At the PBEsol level, TiTaNb2C4 [No. 119] shows an intrinsic resistivity at 300 K of 18.4 μΩ·cm.
According to r2SCAN, ZrWAlC [No. 186] has an intrinsic resistivity at 300 K of 41.4 μΩ·cm.
According to PBEsol, rocksalt ScP [No. 225] has an intrinsic resistivity at 300 K of 12.3 μΩ·cm.
In experiments on WB2 (P63/mmc), the resistivity is 23.49 μΩ cm (polycrystal, 295 K, four-point probe). According to PBEsol, WB2 [No. 166] has an intrinsic resistivity at 300 K of 10.6 μΩ·cm.
In experiments on Rb (Im-3m), the resistivity is 12.5 μΩ cm (bcc, 293.15 K). According to r2SCAN, bcc Rb has an intrinsic resistivity at 300 K of 5.0 μΩ·cm.
Experimentally, Ti (hcp, P63/mmc) has a resistivity of 43.5 μΩ cm (298 K). According to r2SCAN, Ti [P6/mmm] has an intrinsic resistivity at 300 K of 57.1 μΩ·cm.
According to r2SCAN, Zr3TiN4 [Pm-3m] has an intrinsic resistivity at 300 K of 23.2 μΩ·cm.
Experiment gives unstrained Cu (Fm-3m) a resistivity of 1.678 μΩ cm (polycrystal, 293 K, handbook value). According to r2SCAN, Cu [No. 225] (ε_biax = +1.5% in the (001) plane) has an intrinsic resistivity at 300 K of 1.7 μΩ·cm.
At the PBEsol level, W2Nb [No. 139] shows an intrinsic resistivity at 300 K of 3.4 μΩ·cm.
Measurements on CaSi2 (6-layer polytype, R-3m) find a resistivity of 56 μΩ cm (single crystal, 295 K). At the PBEsol level, CaSi2 [I41/amd] shows an intrinsic resistivity at 300 K of 26.9 μΩ·cm.
At the PBEsol level, HfTi3N2 [No. 38] shows an intrinsic resistivity at 300 K of 25.3 μΩ·cm.
In experiments on ZrAl3 (I4/mmm), the resistivity is 17 μΩ cm (293 K). At the PBEsol level, L12 ZrAl3 shows an intrinsic resistivity at 300 K of 9.4 μΩ·cm.
Experiment gives Hf (P63/mmc) a resistivity of 35.1 μΩ cm (hcp, 293 K). According to r2SCAN, alpha-Hf has an intrinsic resistivity at 300 K of 27.3 μΩ·cm.
In experiments on unstrained ZrB2 (AlB2-type hexagonal, P6/mmm), the resistivity is 10 μΩ cm (ceramic, 300 K, four-probe ac resistivity). According to r2SCAN, AlB2-type ZrB2 [No. 191] (under uniaxial strain of +0.8% in the [11-20] direction) has an intrinsic resistivity at 300 K of 5.3 μΩ·cm.
Experiment gives HfC (Fm-3m) a resistivity of 37 μΩ cm (298 K). At the r2SCAN level, rocksalt HfC [No. 225] shows an intrinsic resistivity at 300 K of 13.1 μΩ·cm.
According to r2SCAN, fluorite-type PtSn2 has an intrinsic resistivity at 300 K of 11.7 μΩ·cm.
Experimentally, unstrained HfN (rock-salt, Fm-3m) has a resistivity of 33 μΩ cm (bulk, approximate). At the PBEsol level, B1 HfN (ε_biax = -1.2% in the (110) plane) shows an intrinsic resistivity at 300 K of 10.5 μΩ·cm.
In the lab, Pd (Fm-3m) shows a resistivity of 10.8 μΩ cm (fcc, 273 K). At the r2SCAN level, fcc Pd (remark: doubtful) shows an intrinsic resistivity at 300 K of 9.7 μΩ·cm.
At the PBEsol level, La3ScN [No. 221] shows an intrinsic resistivity at 300 K of 40.1 μΩ·cm.
According to PBEsol, LaRhGe3 [No. 107] has an intrinsic resistivity at 300 K of 23.8 μΩ·cm.
As measured, CuAl (C2/m) has a resistivity of 11.4 μΩ cm. According to r2SCAN, CuAl [No. 194] has an intrinsic resistivity at 300 K of 9.0 μΩ·cm.
At the r2SCAN level, rocksalt YS [No. 225] ((001)-plane biaxial strain: +1.6%, cell clamped out of plane) shows an intrinsic resistivity at 300 K of 35.4 μΩ·cm.
When unstrained Ba (Im-3m) is measured, the resistivity is 34 μΩ cm (298 K). At the PBEsol level, bcc Ba (under uniaxial strain of -2.4% in the [111] direction) shows an intrinsic resistivity at 300 K of 30.5 μΩ·cm.
In experiments on HfB2 (P6/mmm), the resistivity is 10 μΩ cm. At the PBEsol level, AlB2-type HfB2 shows an intrinsic resistivity at 300 K of 4.7 μΩ·cm.